Computed values

We ran DFT (PBEsol) on tetragonal SiGeO4 (space group I4_1md) and found that its ρ is 5.280 g/cc, its mean nearest-neighbour distance is 1.791 Å, its length of lattice vector a is 6.096 Å, its unit-cell edge length c is 5.576 Å, its average distance between Ge and its 6 nearest neighbours is 1.877 Å and its average distance between Si and its 6 nearest neighbours is 1.805 Å.

We ran DFT (PBEsol) on Ga3N2As (space group P3m1) and found that its ρ is 5.895 g/cc, its mean nearest-neighbour distance is 2.028 Å, its length of lattice vector a is 3.413 Å, its unit-cell edge length c is 8.717 Å and its mean first-shell distance at the Ga site is 2.023 Å.

When tetragonal GaIn2P3 (space group I-4m2) is calculated with DFT (PBEsol), the ρ is 4.612 g/cc, the mean nearest-neighbour distance is 2.460 Å, the length of lattice vector a is 4.046 Å, the unit-cell edge length c is 17.26 Å and the mean bond length between the In site and its 4 nearest neighbours is 2.528 Å.

We ran DFT (PBEsol) on tetragonal Hf2VN3 (space group I4/mmm) and found that its ρ is 11.74 g/cc, its mean nearest-neighbour distance is 2.142 Å, its length of lattice vector a is 3.103 Å, its unit-cell edge length c is 13.23 Å and its mean bond length between the V site and its 6 nearest neighbours is 2.197 Å.

We ran DFT (PBEsol) on ZnAl2O4 spinel (space group Fd-3m) and found that its ρ is 4.587 g/cc, its mean nearest-neighbour distance is 1.922 Å, its length of lattice vector a is 8.098 Å and its mean bond length between the Al site and its 6 nearest neighbours is 1.917 Å. In experiments on ZnAl2O4 (Fd-3m), the density is 4.61 g/cm³ (theoretical density) and a = 8.082 Å (powder X-ray diffraction).

When AlB2-type NbB2 (space group P6/mmm) is calculated with DFT (PBEsol), the ρ is 6.971 g/cc, the mean nearest-neighbour distance is 2.001 Å, the length of lattice vector a is 3.097 Å, the unit-cell edge length c is 3.285 Å and the mean bond length between the Nb site and its 12 nearest neighbours is 2.428 Å. As measured, it has a density of 7000 kg/m³ (hexagonal) and a = 3.09, c = 3.3 Å (hexagonal).

We ran DFT (r2SCAN) on body-centered tetragonal In and found that its ρ is 7.250 g/cc, its mean nearest-neighbour distance is 3.281 Å and its average distance between In and its 12 nearest neighbours is 3.349 Å. In the lab, In (I4/mmm) shows a density of 7.289 g/cm³ (293 K).

We ran DFT (PBEsol) on tetragonal Ti2NbAl5 (space group P4/mmm) and found that its ρ is 4.265 g/cc, its mean nearest-neighbour distance is 2.763 Å, its length of lattice vector a is 3.908 Å, its unit-cell edge length c is 8.249 Å and its mean bond length between the Nb site and its 12 nearest neighbours is 2.811 Å.